MN15 run on stannite Cu₂ZnGeSe₄, Zn-site Fe, substituted fraction x = 1/4 finished: calculated widest gap near the Fermi level = 2.426 eV, calculated gap between filled and empty levels = 2.426 eV, net spin moment of the cell = 4 μB, largest spin moment on one atom = 3.493 μB; vs expt.: undoped Cu2ZnGeSe4 (phase not stated): band gap 1.63 eV (direct)
GW (G0W0@PBE) run on Mg3Sn5O8 (space group P4mm) finished: calculated widest gap near the Fermi level = 1.725 eV, calculated gap between filled and empty levels = 1.725 eV
r²SCAN+rVV10 run on Li2CuAsS4 (space group I-42m) finished: calculated widest gap near the Fermi level = 1.135 eV, calculated gap between filled and empty levels = 1.135 eV
HSE06 run on WMo₃Se₆Te₂ (space group Pm, #6) finished: calculated widest gap near the Fermi level = 1.084 eV, calculated gap between filled and empty levels = 1.084 eV
HSE06 run on K₃CaHP₂O₈ (space group C2/m, #12) finished: calculated widest gap near the Fermi level = 6.851 eV, calculated gap between filled and empty levels = 6.851 eV
rev-vdW-DF2 run on rhombohedral ScCuO₂, Cu-site Ag, substituted fraction x = 1/7 finished: calculated widest gap near the Fermi level = 2.332 eV, calculated gap between filled and empty levels = 2.332 eV; vs expt.: undoped ScCuO2 (3-layer polytype, R-3m): optical gap 3.88 eV (powder, UV-vis absorption spectra)
PBEsol run on orthorhombic CaZrO3 (space group Pnma), Rh substituting for Ca, 1 in 8 finished: calculated widest gap near the Fermi level = 1.407 eV, calculated gap between filled and empty levels = 0.447 eV
HSE06 run on MgFeF4 (space group C2/c), O substituting for F (next to 1 Fe and 2 Mg), 1 in 16 finished: calculated widest gap near the Fermi level = 1.906 eV, calculated gap between filled and empty levels = 0.907 eV, net spin moment of the cell = 17 μB, largest spin moment on one atom = 4.085 μB
r²SCAN+rVV10 run on SnZnSeTe (space group Cm, #8), neutral Zn vacancy defect, 36-atom host supercell finished: calculated widest gap near the Fermi level = 0.617 eV, calculated gap between filled and empty levels = 0.617 eV
HSE06 run on strontium lead titanium oxide SrPb₂Ti₃O₉ (space group Pm, #6), neutral O vacancy defect (site 6 of 9), 30-atom host supercell finished: calculated widest gap near the Fermi level = 1.976 eV, calculated gap between filled and empty levels = 1.058 eV
HSE06+D3(BJ) run on 3R-InSe finished: calculated widest gap near the Fermi level = 1.139 eV, calculated gap between filled and empty levels = 1.139 eV; vs expt.: band gap 1.26 eV (300 K, Photoluminescence)
PBEsol run on MgZn₇S₄Se₄ (space group P3m1, #156), Se-site I (site 3 of 4), doped with 8.33% iodine finished: calculated widest gap near the Fermi level = 1.394 eV, calculated gap between filled and empty levels = 0.000 eV
r²SCAN run on tantalum niobium oxide TaNb₃O₁₀ (space group P1, #1) finished: calculated widest gap near the Fermi level = 2.708 eV, calculated gap between filled and empty levels = 2.708 eV
PBEsol run on potassium iridium sulfide KIrS₂ (space group R-3m, #166), neutral interstitial S, 28-atom host supercell finished: calculated widest gap near the Fermi level = 1.268 eV, calculated gap between filled and empty levels = 1.268 eV
PBEsol run on NaFeGe₂O₆ pyroxene (remark: not the ground state) finished: calculated widest gap near the Fermi level = 0.758 eV, calculated gap between filled and empty levels = 0.758 eV
PBEsol+D3(BJ) run on potassium sodium gold oxide K₂Na₃AuO₄ (space group C2/m, #12), neutral interstitial K, 30-atom host supercell finished: calculated widest gap near the Fermi level = 1.413 eV, calculated gap between filled and empty levels = 0.113 eV
r²SCAN+rVV10 run on InGa₅TeSe₅, neutral antisite In on the Ga sublattice (site 1 of 5) in a sheet, 36-atom host supercell finished: calculated widest gap near the Fermi level = 1.954 eV, calculated gap between filled and empty levels = 1.954 eV
evGW0@PBEsol run on SrPb2Te3 (space group P-3m1), neutral Te vacancy (next to 6 Pb), 24-atom cell finished: calculated widest gap near the Fermi level = 1.321 eV, calculated gap between filled and empty levels = 1.321 eV
HSE06 run on cesium chloride CsCl₂ (space group I4/mmm, #139), neutral Ar interstitial, 30-atom host supercell finished: calculated widest gap near the Fermi level = 4.113 eV, calculated gap between filled and empty levels = 4.113 eV
r²SCAN+D3(BJ) run on Te₄O₉ (space group R-3, #148), Te-site Pb (6-fold site), substituted fraction x = 1/8 finished: calculated widest gap near the Fermi level = 1.821 eV, calculated gap between filled and empty levels = 0.093 eV
HSE06 run on Mo₂SSeTe₂, Se-site Cl in a sheet, substituted fraction x = 1/6 finished: calculated widest gap near the Fermi level = 1.416 eV, calculated gap between filled and empty levels = 0.000 eV
PBEsol+D3(BJ) run on CdZn₃S₃Se (space group P3m1, #156), neutral antisite Cd on the Zn sublattice (next to 1 S and 3 Se), 32-atom host supercell finished: calculated widest gap near the Fermi level = 1.127 eV, calculated gap between filled and empty levels = 1.127 eV
LC-ωPBE run on In₂Al₆As₇Sb (space group P3m1, #156) (remark: doubtful) finished: calculated widest gap near the Fermi level = 4.416 eV, calculated gap between filled and empty levels = 4.416 eV
HSE06+D3(BJ) run on In5GaSe6 (space group P3m1), neutral In vacancy (site 2 of 5), 36-atom cell finished: calculated widest gap near the Fermi level = 0.337 eV, calculated gap between filled and empty levels = 0.000 eV
M06-2X run on chalcopyrite MgSiP₂, Si-site Pb, substituted fraction x = 1/10 finished: calculated widest gap near the Fermi level = 4.012 eV, calculated gap between filled and empty levels = 4.012 eV; vs expt.: undoped MgSiP2 (chalcopyrite, I-42d): band gap 2.34 eV (UV-vis-NIR transmittance)
HSE06 run on francium silver copper selenide FrAg₂CuSe₂ (space group C2/m, #12), Ag-site Ca, substituted fraction x = 1/8 finished: calculated widest gap near the Fermi level = 1.861 eV, net spin moment of the cell = 1 μB, largest spin moment on one atom = 0.082 μB
HSE06 run on Ge5S2Se2Te (space group Cm) finished: calculated widest gap near the Fermi level = 0.407 eV, calculated gap between filled and empty levels = 0.407 eV
HSE06 run on Mg2Cd5HgTe8 (space group Cm) finished: calculated widest gap near the Fermi level = 1.657 eV, calculated gap between filled and empty levels = 1.657 eV
SCAN run on barium lead fluoride BaPbF₆ (space group R-3m, #166), F-site O, doped with 8.33% oxygen (remark: doubtful) finished: calculated widest gap near the Fermi level = 3.786 eV
PBEsol run on sodium thallium bismuth iodide Na₂TlBiI₆ (space group R3, #146), neutral I vacancy defect (site 2 of 2), 30-atom host supercell (remark: doubtful) finished: calculated widest gap near the Fermi level = 0.720 eV
PBEsol run on strontium tin oxide Sr₂SnO₄ (space group P4₂/ncm, #138), Sn-site Bi, substituted fraction x = 1/4 finished: calculated widest gap near the Fermi level = 1.077 eV, calculated gap between filled and empty levels = 0.000 eV; vs expt.: undoped Sr2SnO4 (Cmce): optical gap 4.6 eV (roughly, at an unstated temperature, by optical absorption)
HSE06 run on cadmium mercury zinc telluride CdHg₂ZnTe₄ (space group P-4m2, #115), neutral antisite Hg on the Zn sublattice, 32-atom host supercell finished: calculated widest gap near the Fermi level = 0.680 eV, calculated gap between filled and empty levels = 0.680 eV